Ge2N2O (#9), +0.5% strain applied along the [010] axis / GGA-PBEsol / longest Ge–X distance (X = first-shell neighbor): 1.860 Å
TaCo2Ag (#225) / GGA-PBE / crystal density: 12.26 g/cm^3 / avg. NN distance rNN: 2.615 Å / a-axis length: 6.039 Å / mean distance d_avg of the 8 nearest atoms from the Co site: 2.615 Å
dicesium trisulfide (Cs2S3) (#36) / r²SCAN / computed band gap Eg: 1.7 eV
HfZn3 (#139) / MACE-MPA-0 (machine-learned potential) / average volume per atom: 16 A^3/atom
PbMgSe2 (#156), using the PbCdSe2 cell parameters / GGA-PBE (remark: without LO-TO splitting) / highest Γ-point phonon frequency: 232 cm^-1
MnFeCr4S8 (#216), -3% strain applied along the [110] axis / GGA-PBEsol (remark: not the ground state; doubtful: the average over energy may be far from the value at the Fermi level itself, and can even change the other way) / N(E) within ~0.4 eV of EF: 0.536 states/eV per atom / spin polarisation near the Fermi level: -21.71 %
HgGaSeTe (P4/mmm) / r²SCAN / N(E) within ~0.2 eV of EF: 0.344 states/eV per atom / average vF: 8.891 10⁵ m/s
rock-salt HfN (Fm-3m) / LAK / N(E) within ~0.2 eV of EF: 0.302 states/eV per atom / average vF: 10.95 10⁵ m/s / VRH shear modulus G: 158.8 GPa / aggregate Young's modulus Y (VRH): 400.0 GPa / C11: 593.0 GPa / C12: 118.4 GPa [experiment: shear modulus = 174 GPa (rock salt), Young's modulus = 498 GPa (rock salt, orientation average from single-crystal elastic constants), C11 = 679 GPa (295 K, neutron scattering), C12 = 119 GPa (rock salt)]
HfSSe, nanosheet / HSE03 / electron affinity: 5.6 eV
TaNbC2 (#174) / LDA / N(E) within ~0.4 eV of EF: 0.533 states/eV per atom
Th3Pb2 (#127) / SevenNet-l3i5 (machine-learned potential) / C44: 35.55 GPa / νH: 0.368 / speed of sound (longitudinal, polycrystalline): 2.970 km/s / polycrystalline shear wave velocity: 1.358 km/s / Debye temperature from elastic wave velocities: 143.4 K
B4AlNAs4 (R3m) / r²SCAN / E_f: -0.3 eV/atom
pyrochlore Cd2Re2O7 / r²SCAN / total magnetic moment per atom: 0.4 μB/atom
GeSi2N4 (P21/m), +1.6% biaxial strain in the (001) plane / PBE+D3 / hole effective mass mh* harmonically averaged over directions: 1.078 mₑ
WSiC2 (#160) / GGA-PBEsol / lowest q = 0 optical phonon frequency ν_opt (minus sign if imaginary): 132.6 cm^-1
AlBN2 (#156) / HSE / computed band gap Eg: 3.2 eV